First-principles data

- Sn2Si (space group P3m1): GGA-PBEsol V/N 29.4 Å³ per atom
- W2MoN3 (space group P-6m2): GGA-PBEsol C33 730.2 GPa, C44 110.8 GPa, isotropically averaged Drude plasma energy 7.154 eV, Drude plasma frequency for light polarized in the basal plane 7.149 eV, ħω_p,c 7.163 eV, orientationally averaged ρλ figure of merit 6.095 10⁻¹⁶ Ω m²
- CdCl2-type nickelous chloride: vdW-DF-cx C44 7.36 GPa, largest single-site spin moment (m_max) 1.424 Bohr magnetons, Hill-averaged Poisson ratio 0.263; vs measured: ordered moment 2.11 μB (for Ni)
- Pd (space group Fm-3m): GGA-PBEsol V/N 14.6 Å³ per atom; vs measured: volume 14.75 Å³/atom (diffraction)